rhombohedral Hg4Mg3Se2Te5 (R3m), external pressure of 2 GPa | DFT-HSE06 | unit cell dimension a 4.461 angstrom | c lattice constant 75.86 angstrom | density 6.368 g/cm³ | mean nearest-neighbour distance 2.699 angstrom | min. Mg–1NN distance 2.548 angstrom | first-shell Mg bond distance (max.) 2.766 angstrom
rhombohedral Al2C2Mo5N (R-3m) | DFT-r2SCAN | unit cell dimension a 2.994 angstrom | c lattice constant 48.94 angstrom | density 7.495 g/cm³ | mean nearest-neighbour distance 2.248 angstrom | min. Mo–1NN distance 2.083 angstrom | first-shell Mo bond distance (max.) 2.178 angstrom
hexagonal AuPSr (P-6m2) | DFT-r2SCAN | unit cell dimension a 4.331 angstrom | c lattice constant 12.83 angstrom | density 7.544 g/cm³ | mean nearest-neighbour distance 2.757 angstrom
tetragonal NdPd2Sn2 (I4/mmm) | DFT-PBEsol (remark: doubtful: the cell may not be fully relaxed) | unit cell dimension a 4.539 angstrom
monoclinic PtSe6Ti2 (C2/m), external pressure of 4.5 GPa | r²SCAN+D3(BJ) | unit cell dimension a 15.20 angstrom | b lattice parameter 3.539 angstrom | c lattice constant 7.086 angstrom | density 6.939 g/cm³ | mean nearest-neighbour distance 2.509 angstrom | min. Se–1NN distance 2.496 angstrom
cubic AlOSc3 (Pm-3m), ε_biax = -1.5% in the (111) plane | DFT-r2SCAN | unit cell dimension a 4.350 angstrom | density 3.588 g/cm³ | mean nearest-neighbour distance 2.350 angstrom | min. O–1NN distance 2.175 angstrom | first-shell O bond distance (max.) 2.175 angstrom | out-of-plane strain ε_⊥ for the (111) orientation 0.907 %
orthorhombic Cu5Ni (Cmmm), external pressure of 10 GPa | DFT-r2SCAN | unit cell dimension a 3.516 angstrom | b lattice parameter 10.45 angstrom | c lattice constant 3.486 angstrom | density 9.763 g/cm³ | mean nearest-neighbour distance 2.457 angstrom | min. Ni–1NN distance 2.456 angstrom
triclinic ordered In0.75Al0.25As (P1) | DFT-r2SCAN | unit cell dimension a 4.229 angstrom | b lattice parameter 7.328 angstrom | c lattice constant 8.140 angstrom | density 5.166 g/cm³ | mean nearest-neighbour distance 2.550 angstrom
rhombohedral ordered Cd0.4Zn0.6S0.6Se0.4 (R3m), uniaxial [0001] strain of +2.4% | DFT-PBEsol | unit cell dimension a 3.966 angstrom | c lattice constant 50.44 angstrom | density 4.894 g/cm³ | mean nearest-neighbour distance 2.403 angstrom | min. Zn–1NN distance 2.327 angstrom | first-shell Zn bond distance (max.) 2.463 angstrom
tetragonal CLaNbSi2V (P4/mmm), external pressure of 5 GPa | DFT-PBEsol | unit cell dimension a 4.132 angstrom | c lattice constant 22.15 angstrom | density 6.164 g/cm³ | mean nearest-neighbour distance 2.282 angstrom | min. C–1NN distance 2.066 angstrom | first-shell C bond distance (max.) 2.075 angstrom
tetragonal Au4Nb (I4/mmm) | DFT-r2SCAN | unit cell dimension a 2.926 angstrom | c lattice constant 20.43 angstrom | density 16.72 g/cm³ | mean nearest-neighbour distance 2.888 angstrom
CrPt5 (P4/mmm) | DFT-r2SCAN | unit cell dimension a 2.771 angstrom | c lattice constant 11.76 angstrom | density 18.89 g/cm³ | mean nearest-neighbour distance 2.719 angstrom
triclinic C8H8OS2 (P-1), ε_biax = +1.5% in the (001) plane | r²SCAN+D3(BJ) | unit cell dimension a 6.846 angstrom | b lattice parameter 7.948 angstrom | c lattice constant 8.048 angstrom | density 1.539 g/cm³ | mean nearest-neighbour distance 1.213 angstrom | min. C–1NN distance 1.088 angstrom
Ag2Cu3Al5 (Cm) | DFT-r2SCAN | unit cell dimension a 12.38 angstrom | b lattice parameter 4.142 angstrom | c lattice constant 7.220 angstrom | density 5.922 g/cm³ | mean nearest-neighbour distance 2.497 angstrom | angle β between the conventional lattice vectors a and c 124.9 degrees
orthorhombic ordered InP0.2As0.8 (Imm2) | DFT-r2SCAN | unit cell dimension a 4.293 angstrom | b lattice parameter 21.46 angstrom | c lattice constant 6.063 angstrom | density 5.380 g/cm³ | mean nearest-neighbour distance 2.611 angstrom | min. P–1NN distance 2.566 angstrom
Hf3ZrS7Se (P3m1) | r²SCAN+D3(BJ) | unit cell dimension a 3.647 angstrom | c lattice constant 23.60 angstrom | density 5.681 g/cm³ | mean nearest-neighbour distance 2.552 angstrom
monoclinic AgSSeY (P2_1), external pressure of 2 GPa | DFT-HSE06 | unit cell dimension a 4.130 angstrom | b lattice parameter 6.602 angstrom | c lattice constant 6.601 angstrom | density 5.681 g/cm³ | mean nearest-neighbour distance 2.650 angstrom | min. Y–1NN distance 2.717 angstrom
triclinic C28H26N4S4 (P-1) | r²SCAN+D3(BJ) | unit cell dimension a 5.251 angstrom | c lattice constant 18.09 angstrom | density 1.443 g/cm³ | mean nearest-neighbour distance 1.199 angstrom | min. S–1NN distance 1.725 angstrom | first-shell S bond distance (max.) 1.753 angstrom; vs measured: a = 5.27, b = 7.28, c = 18.461 Å (single crystal, 133 K, single-crystal X-ray diffraction, on the paper's own axes)
tetragonal I5P (P4/nmm), external pressure of 4 GPa | r²SCAN+D3(BJ) | unit cell dimension a 8.080 angstrom | c lattice constant 6.151 angstrom | density 5.503 g/cm³ | mean nearest-neighbour distance 2.547 angstrom | min. I–1NN distance 2.412 angstrom | first-shell I bond distance (max.) 2.614 angstrom
Cu2ZnSiO4 (C2/m) | DFT-r2SCAN | unit cell dimension a 11.39 angstrom | b lattice parameter 2.818 angstrom | c lattice constant 5.231 angstrom | density 5.684 g/cm³ | mean nearest-neighbour distance 1.840 angstrom | angle β between the conventional lattice vectors a and c 97.98 degrees
Sc2IrCoGa4 (Amm2), +1% biaxial strain in the (001) plane | DFT-r2SCAN | unit cell dimension a 6.655 angstrom | b lattice parameter 4.128 angstrom | c lattice constant 9.467 angstrom | density 7.917 g/cm³ | mean nearest-neighbour distance 2.520 angstrom | min. Ir–1NN distance 2.539 angstrom
IrAuS4 (P2/m) | DFT-HSE06 | unit cell dimension a 4.534 angstrom | b lattice parameter 3.551 angstrom | c lattice constant 7.023 angstrom | density 7.601 g/cm³ | mean nearest-neighbour distance 2.279 angstrom | angle β between the conventional lattice vectors a and c 91.11 degrees
orthorhombic AsNiV (Pnma) | DFT-r2SCAN | unit cell dimension a 6.162 angstrom | b lattice parameter 3.523 angstrom | c lattice constant 7.096 angstrom | density 7.956 g/cm³ | mean nearest-neighbour distance 2.361 angstrom | min. As–1NN distance 2.278 angstrom
tetragonal La2O2PdSb2Zn (P-4m2) | DFT-r2SCAN | unit cell dimension a 4.105 angstrom | c lattice constant 10.07 angstrom | density 7.096 g/cm³ | mean nearest-neighbour distance 2.546 angstrom